DFT results

formula; space group; experiment; functional; result
Sr6Pt2Au; P-31m; -; DFT-r2SCAN; heat of formation -0.7 eV atom⁻¹
BiC2FrO6; C2/c; -; DFT-r2SCAN; conduction-band effective mass 3.20 mₑ
C13H12CrO5; P-1; -; DFT-HSE06; calculated electronic band gap 4.2 eV
Al10Au5Gd2Si2; I4/mmm; -; DFT-r2SCAN; "number of electrons in occupied 5d states per Gd atom 2.2; occupied Gd 5d band center relative to the Fermi level -2.78 eV; number of electrons in occupied 4f states per Gd atom 7.1; occupied Gd 4f band center relative to the Fermi level -5.86 eV; number of electrons in occupied 5d states per Au atom 9.5; occupied Au 5d band center relative to the Fermi level -6.37 eV"
FeSb2Zr6; P-62m; -; DFT-r2SCAN; "electric field gradient Vzz at Sb 1.18 ×10²¹ V/m²; Sb quadrupolar asymmetry parameter ηQ 0.05; magnitude of e²qQ/h at the Sb site 15.5 MHz; highest NQR transition frequency for Sb 4.66 MHz"
La2Pd2In3; C2/m; -; DFT-r2SCAN; elastic constant C46 -6.8 GPa
Zr2V2FeCo; Amm2; -; DFT-r2SCAN; heat of formation -0.1 eV atom⁻¹
AuY5Zn4; P4/mmm; -; DFT-r2SCAN; ρλ product along the least favorable axis 20.2 ×10⁻¹⁶ Ω m²
Sc11Y; P6/mmm; -; DFT-r2SCAN; V/N 26 Å3/atom
AsBrCl2Sr3; P4/mmm; -; r2SCAN+rVV10; "hole effective mass in the ab plane 0.77 mₑ; hole effective mass along c 0.30 mₑ"
La2AuInSe5; Cmc21; -; r2SCAN+rVV10; "mean La Bader volume 21.9 Å^3; mean Au Bader volume 24.0 Å^3; mean In Bader volume 18.2 Å^3; mean Se Bader volume 29.7 Å^3"
beta-O3Pu2; -; ordered moment = 0.6 μB (powder, for Pu, neutron diffraction below the Neel temperature of 19 K); r2SCAN+U; "max. atomic-sphere spin moment ms 4.33 Bohr magnetons; altermagnetic stabilisation energy, min E_other − min EAM -17 meV per magnetic atom"
Br6K2Nb; P21/c; -; r2SCAN+rVV10; "effective valence band density of states (300 K) 1.2e+20 per cm³; energy offset ΔE to the next same-spin valence band 0.00 eV; energy offset to the valence-band maximum of the other spin channel 1.85 eV"
Co2MgNb; Fm-3m; -; DFT-r2SCAN; "L* 80; CIELAB a* (+ red, − green) -1; CIELAB b* 0.00; chroma in the CIE L*a*b* colour space 1"
Ga3NiTa2; P63/mmc; -; DFT-r2SCAN; "average net Bader charge per Ta atom 0.70 e; average net Bader charge per Ni atom -0.63 e; average net Bader charge per Ga atom -0.26 e"
Pb2Sb2Te5; P-3m1; -; DFT-HSE06; calculated electronic band gap 0.7 eV